Calculated properties

trimanganese tellurate (#148) by r2SCANh => calculated energy gap 2.3 eV [experiment: band gap = 2.6 eV (powder, UV-vis diffuse reflectance)]
NaNbO3 (R3c) by r2SCANh => calculated energy gap 4.2 eV [experiment: NaNbO3 (Pbcm): band gap = 3.4 eV (approximate typical value)]
CaLaMnNbO6 (#4) by r2SCAN+U => calculated energy gap 2.6 eV
PaSc2Fe (Pnma) by DFT (r2SCAN) => calculated energy gap 0.0 eV
BaCdS2 (#62) by hybrid DFT (HSE06) => calculated energy gap 2.8 eV
PbSb2O6 (P-31m) by DD-r2SCANH with spin-orbit coupling => calculated energy gap 4.2 eV [experiment: optical gap = 3.54 eV (taking the edge as indirect, at an unstated temperature, by diffuse reflectance, on a powder)]
Cs2CaSe2 (#72) by r2SCAN+rVV10 => calculated energy gap 2.8 eV
ditin trioxide (#14) by vdW-DF3-opt2 => calculated energy gap 1.7 eV
IrCuB (#43) by DFT (r2SCAN) => calculated energy gap 0.0 eV
Ga4GeSb2Te (#82) by DD-RSH-CAM with spin-orbit coupling => calculated energy gap 0.8 eV
beta-SnSe (Cmcm) by hybrid DFT (HSE06) => calculated energy gap 0.5 eV [experiment: SnSe (Pnma): band gap = 0.9 eV (indirect)]
CdInAsS (#160) by DFT (r2SCAN) => calculated energy gap 0.5 eV
Mg3Ta6O11 (#164) by hybrid DFT (HSE06) => calculated energy gap 1.3 eV
NaCa2PrF8 (#139) by hybrid DFT (HSE06) (remark: 4f levels left out) => calculated energy gap 9.2 eV
LiBiSi2O6 (C2/c) by hybrid DFT (HSE06) => calculated energy gap 5.1 eV
CsY3O5 (#62) by hybrid DFT (HSE06) => calculated energy gap 5.4 eV